Simulation summary

Calculations on monoclinic Br2 C1 N2 Pb2 (C2/m, monoclinic) with PET-OMAD-S (machine-learned potential) yield a mean atomic volume of 22.7 Å^3/atom.
With DFT (r2SCAN), we obtain for tetragonal Cl4 Cs2 F1 Zn1 (P4/mmm, tetragonal) a mean atomic volume of 31.2 Å^3/atom.
With PET-MAD-S 1.6 (machine-learned potential), we obtain for SrCaIr2In8 (Pmm2) a mean atomic volume of 23.7 Å^3/atom.
Calculations on Zr4TaNbSi4 (P4/m) with LAK yield a mean atomic volume of 18.2 Å^3/atom.
With SevenNet-0 (machine-learned potential), we obtain for Ga3AlAs3Sb (R3m) a mean atomic volume of 25.1 Å^3/atom.
With hybrid DFT (HSE06), we obtain for rhombohedral Li3 Mg1 O1 (R$\bar{3}$m, rhombohedral) a mean atomic volume of 13.7 Å^3/atom.
With DFT (PBEsol), we obtain for tetragonal Nb1 Sc2 Si2 (P4/mbm, tetragonal) a mean atomic volume of 17.4 Å^3/atom.
Calculations on rhombohedral Co1 Fe1 Ni3 (R3m, rhombohedral) with DFT (r2SCAN) yield a mean atomic volume of 10.8 Å^3/atom.
Calculations on rhombohedral As4 La8 S3 Sb1 (R$\bar{3}$m, rhombohedral) with DFT (PBEsol) yield a mean atomic volume of 27.7 Å^3/atom.
With PET-OMat-S (machine-learned potential), we obtain for cubic Sn (tin) (Pa$\bar{3}$, cubic) a mean atomic volume of 28.4 Å^3/atom. Measurements on Sn (I41/amd) find a volume of 27.06 Å³/atom (298 K, diffraction).
With DFT (r2SCAN), we obtain for orthorhombic C2 Ta1 Zr1 (Pmmn, orthorhombic) a mean atomic volume of 12.0 Å^3/atom.
Calculations on cubic Al1 Cs1 H6 K1 Li1 (F$\bar{4}$3m, cubic) with hybrid DFT (HSE06) yield a mean atomic volume of 13.5 Å^3/atom.